NaLiSi3O7 in C222_1, orthorhombic, gap: HSE06, wavelength: 589, thickness: 500
functional: an independent-particle absorption spectrum (r2SCAN, shifted to HSE06's gap)
calculated absorption onset relative to the band gap: 0.82 eV
RI at 589 nm: 1.53
birefringence Δn at 589 nm: 0.003

LiRhZr2S6 in R-3, rhombohedral
functional: r2SCAN+rVV10
calculated density: 4.01 g/cm^3
energy relative to the most stable decomposition products: 58 meV/atom
crystal binding energy relative to isolated atoms: 5.22 eV atom⁻¹

Fe2N in P-1, triclinic
functional: r2SCAN
ΔHf: -0.02 eV atom⁻¹
experiment: Fe2N (Pbcn): formation enthalpy -34.01 kJ/mol (powder, 298 K, oxide-melt solution calorimetry)

PtSeS in Pca2_1, orthorhombic
functional: r2SCAN+rVV10
calculated density: 7.91 g/cm^3
energy relative to the most stable decomposition products: 115 meV/atom
crystal binding energy relative to isolated atoms: 4.30 eV atom⁻¹

spinel Lu2CdSe4
functional: r2SCAN+rVV10
calculated density: 6.80 g/cm^3
energy relative to the most stable decomposition products: -5 meV/atom
crystal binding energy relative to isolated atoms: 4.75 eV atom⁻¹
experiment: density 6.76 g/cm³ (spinel, X-ray density)

CsRbLu2O4 in P6_3/mmc, hexagonal
functional: HSE06
calculated Eg: 4.30 eV

Sr2Zn2ZrN4 in R-3m, rhombohedral
functional: r2SCAN
net magnetization: 0.00 μB per atom

Li2Fe2OSe3 in C2
functional: a study of an altermagnet's splitting in HSE06 (with r2SCAN's k-mesh correction)
remark: from a coarse k-mesh
mean AM spin splitting at the HSE06 level: 0.127 eV

TbCrO3 in Pnma
functional: PBE
bulk modulus: 189 GPa

Re3Os4Pd in P-6m2, hexagonal
functional: PBE
ΔHf: 0.00 eV atom⁻¹

delta-AlO(OH) in Pmn2_1, orthorhombic
functional: optB86b-vdW
calculated density: 3.48 g/cm^3
energy relative to the most stable decomposition products: 21 meV/atom
experiment: density 3.533 g/cm³ (δ)

GdAl2 in P6_3/mmc, hexagonal
functional: PBE, from the elastic constants
polycrystalline longitudinal sound velocity: 5.15 km s⁻¹
vt (polycrystal): 3.16 km s⁻¹
elastic Debye temperature: 378 K
experiment: GdAl2 (Fd-3m): Debye temperature 406 K (from elastic constants, from measured elastic constants)

TiV2O4 in Fd-3m, cubic
functional: r2SCAN+U
volume: 11.1 Å³/atom

U3Sb4Te2 in Immm, orthorhombic
functional: PBE
calculated Eg: 0.00 eV

La2YP2 in I4/mmm
functional: r2SCAN
net magnetization: 0.00 μB per atom

Hg2B2O5 in P21/m
functional: HSE06
calculated Eg: 3.49 eV

SrLa2Fe2O7 in P42/mnm
functional: r2SCAN+U
calculated density: 6.19 g/cm^3
energy relative to the most stable decomposition products: -6 meV/atom

Li2SnTe2 in P-3m1, trigonal
functional: HSE06
calculated Eg: 1.63 eV

Tm3Sc3S8 in R-3m, rhombohedral
functional: PBE
ΔHf: -1.92 eV atom⁻¹

SrC2O5 in C2, monoclinic
functional: HSE06
net magnetization: 0.00 μB per atom

CdTiTeO6 in P2_1, monoclinic
functional: r2SCAN
volume: 12.0 Å³/atom

NiCrO4 in Cmcm, element: Li
functional: r2SCAN+U
V_avg for Li intercalation: 3.00 V
gravimetric capacity when filled with Li: 148 mAh/g

Sr2B2O5 in P2_1, monoclinic
functional: PBE
net magnetization: 0.00 μB per atom

LuCuS2 in Pnma, gap: HSE06, wavelength: 589, thickness: 500
functional: r2SCAN+rVV10 with independent particles and HSE06's gap, at long wavelengths
n(0) (IPA): 2.62
independent-particle birefringence Δn in the long-wavelength limit: 0.118

cubic PtBi2
functional: PBE
calculated Eg: 0.00 eV
experiment: band gap 0 eV (β, a metal, no gap)

RbCr2F7 in Pmc2_1, orthorhombic
functional: r2SCAN+U
ΔHf: -3.08 eV atom⁻¹

CsCdSb in P4/nmm, tetragonal
functional: r2SCAN+rVV10
net magnetization: 0.00 μB per atom

FeN2 in Pnnm, orthorhombic
functional: r2SCAN
current spin polarization along the optimal direction: 0.0 %
max. AM spin splitting: 0.00 eV
average altermagnetic spin splitting: 0.000 eV
energy by which the lowest altermagnetic ordering is favored over its best non-AM competitor: -35.5 meV per magnetic atom

GdScS3 in Pnma
functional: r2SCAN+rVV10
volume: 21.3 Å³/atom
experiment: volume 21.24 Å³/atom (diffraction)

LuCu2ScS4 in Pm, monoclinic
functional: r2SCAN
net magnetization: 0.00 μB per atom

Cs2AgCuCl6 in I4/mmm
functional: HSE06
calculated Eg: 0.87 eV

EuB2O3F2 in P6_3cm, hexagonal
functional: r2SCAN+U, with Eu²⁺ and U = 5 eV
lowest empty 4f level in r2SCAN+U: 13.7 eV
highest filled 4f level in r2SCAN+U: 2.7 eV